Computed values

At the PBEsol level, LiF (1.5 GPa) (remark: doubtful) shows a Tr(κL)/3 at 300 K of 15.67 W m⁻¹ K⁻¹ and a direction-averaged lattice contribution to the thermal conductivity at 300 K with every element isotopically pure of 15.79 W m⁻¹ K⁻¹. Experimentally, LiF (Fm-3m) at ambient pressure has a thermal conductivity of 14.2 W/(m K) (295 K, experimental value quoted from Sirdeshmukh's Alkali Halides handbook).

At the PBEsol level, Sc₃TiRu₄ in Im3̄m, #229 (remark: doubtful) shows an electronic density of states near the Fermi level (within about 0.4 eV) of 0.689 states/eV per atom.